An isolated sheet of Hf1 Se1 Te1 (P3m1, No. 156) (1L) was studied in PBE+D3(BJ), where its mean distance to the nearest neighbour equals 2.738 Å, its height between the outermost atoms equals 3.362 Å and its lattice constant a equals 3.817 Å.
An isolated sheet of Ag1 Cl4 In1 (C2/m, No. 12) (2 layers thick) was studied in PW91, where its electron affinity equals 4.78 eV.
The (110) facet of fluorite-type cobalt disilicide (Fm-3m, No. 225) (thickness t = 3.8 Å) was studied in r2SCAN, where its density of states within about 0.2 eV of the Fermi level equals 0.594 states/eV per atom.
The (10-10) facet of Pb6 Se1 Te5 (P-3m1, No. 164) (thickness t = 3.9 Å) was studied in r2SCAN, where its electron affinity equals 3.93 eV.
Ge6 Si5 Sn1 (Pm, No. 6) was studied in PET-MAD-S 1.6 (machine-learned potential), where its volume equals 22.5 Å³/atom.
Ge2 Ir1 Pt1 (Pmc21, No. 26) was studied in PBEsol, where its density of states within about 0.2 eV of the Fermi level equals 0.164 states/eV per atom.
When Mg1 O2 Zn1 (alloy, P63mc) is measured, the band gap is 4.5 eV (film). Mg1 O2 Zn1 (P-4m2, No. 115) was studied in HSE06@PBE, where its computed widest gap near the Fermi level equals 3.607 eV and its computed gap between filled and empty levels equals 3.607 eV.
Within r2SCAN, the (110) facet of zinc-blende magnesium telluride (thickness t = 4.6 Å) is found to have an electron affinity of 2.75 eV.
Experiment gives Pt (Fm-3m) a mean surface energy of 2.28 J/m² (solid at melting point). The (001) surface of Pt (Fm-3m) (6.0 Å film) was studied in PBE+rVV10L, where its surface energy equals 2.25 J/m2.
The (110) surface of ZrPtSi (F-43m) (10.8 Å film) was studied in PBE (remark: doubtful: the gap is so narrow that the bands may be crossed or inverted), where its computed smallest direct gap equals 0.220 eV.
Ge1 Si1 Ti1 (C2/c, No. 15) was studied in PBE, where its density of states within about 0.2 eV of the Fermi level equals 0.366 states/eV per atom.
Ge1 O8 Si2 Sn1 (C2, No. 5) was studied in PBE, where its electron effective mass equals 0.61 m_e.
Al1 Co1 Ga1 Ru1 (P4mm, No. 99) was studied in SevenNet-0 (machine-learned potential) (remark: without LO-TO splitting), where its highest zone-center phonon equals 297 cm-1.
GaAl5 (C2/m) was studied in PBE, where its density of states within about 0.2 eV of the Fermi level equals 0.405 states/eV per atom.
The (010) facet of Ge2 Sb1 Sc1 Te5 (Cm, No. 8) (thickness t = 5.9 Å) was studied in PBEsol, where its computed band gap equals 0.98 eV.
Within LDA, a Te-on-Se substitution (Te_Se) in a sheet of Ga1 In1 S1 Se1 (1 out of 9) is found to have an electron affinity of 4.59 eV.
Within HSEsol, the (111) facet of vacancy-ordered double perovskite rubidium hexachloropalladate (Fm-3m, No. 225) (thickness t = 5.7 Å) is found to have an electron affinity of 5.02 eV.
Within PBEsol, the (110) facet of beta-platinum(II) iodide (thickness t = 10.3 Å) is found to have an ionization potential of 5.36 eV.
Within PBEsol, an isolated sheet of Hf1 Se6 Sn2 is found to have a lattice constant a of 3.769 Å, a lattice constant b of 19.75 Å, a mean distance to the nearest neighbour of 2.684 Å, a height between the outermost atoms of 3.189 Å and a mean distance from Se to its 3 nearest neighbours of 2.698 Å.
Neutral antisite Ru on the W sublattice (Ru_W) in Ru1 W1 (P-6m2, No. 187) (cell size N_atoms = 36) was studied in RPBE, where its density of states within about 0.4 eV of the Fermi level equals 0.847 states/eV per atom.
Within MACE-MPA-0 (machine-learned potential), Ge1 N8 Si3 Sn2 (Pm, No. 6) is found to have a formation energy of -0.38 eV/atom.
Within PBE, neutral antisite C on the N sublattice (C_N) in C1 N2 Ti1 W2 (P-6m2, No. 187) (cell size N_atoms = 24) is found to have a density of states within about 0.4 eV of the Fermi level of 0.298 states/eV per atom.
Within mBJ, In1 N4 Sc3 (Pmmm, No. 47) is found to have a computed band gap of 1.48 eV.
Within PBE0, Bi substituting for Pb in Rb2PbCl6 (Fm-3m) (1 in 4) is found to have a computed widest gap near the Fermi level of 2.987 eV, a computed gap between filled and empty levels of 1.399 eV, a net spin moment of the cell of 1 μB and a largest spin moment on one atom of 0.143 μB.